DFT-PBEsol gives Ti2Mo2GeSi in P4mm (remark: without LO-TO splitting) a maximum zone-center phonon frequency (no LO-TO splitting) of 386 cm-1.
DFT-PBEsol gives ordered Hf0.5Ti0.5Pd2Al in No. 187 (remark: without LO-TO splitting) a maximum zone-center phonon frequency (no LO-TO splitting) of 337 cm-1.
HISS predicts that LaScNi2Sn2 intermetallic in No. 164 (at 3 GPa) (remark: without LO-TO splitting) has a maximum zone-center phonon frequency (no LO-TO splitting) of 252 cm-1.
PET-OMat-S (machine-learned potential) gives 3R-InCuO2 (remark: without LO-TO splitting) a maximum zone-center phonon frequency (no LO-TO splitting) of 627 cm-1. In the lab, it shows a highest zone-centre phonon of 678 cm⁻¹ (3-layer polytype, powder, Raman).
rVV10 gives LuH2I in No. 166 (remark: without LO-TO splitting) a maximum zone-center phonon frequency (no LO-TO splitting) of 1190 cm-1.
hybrid DFT (HSE06) predicts that LaNiRuGe2 in I-4m2 (remark: without LO-TO splitting) has a maximum zone-center phonon frequency (no LO-TO splitting) of 280 cm-1.
DFT-PBEsol predicts that the lead iridium rhodium nitride Pb2IrRhN2 in No. 47 (remark: without LO-TO splitting) has a maximum zone-center phonon frequency (no LO-TO splitting) of 862 cm-1.
DFT (r2SCAN) gives MnIn in P6/mmm (remark: without LO-TO splitting) a maximum zone-center phonon frequency (no LO-TO splitting) of 250 cm-1.
rVV10 predicts that C6H4ClNO2 in No. 1 (at 2 GPa) (remark: without LO-TO splitting) has a maximum zone-center phonon frequency (no LO-TO splitting) of 3151 cm-1.
DFT (r2SCAN) predicts that the gold tin antimonide Au2SnSb in No. 166 (+0.75% biaxial strain in the (11-20) plane) (remark: without LO-TO splitting) has a maximum zone-center phonon frequency (no LO-TO splitting) of 116 cm-1.
EAM (force field) predicts that Zr2AgCu intermetallic in No. 99 (remark: without LO-TO splitting) has a maximum zone-center phonon frequency (no LO-TO splitting) of 202 cm-1.
BEEF-vdW gives SnPb2Se2Te in No. 156 (remark: without LO-TO splitting) a maximum zone-center phonon frequency (no LO-TO splitting) of 140 cm-1.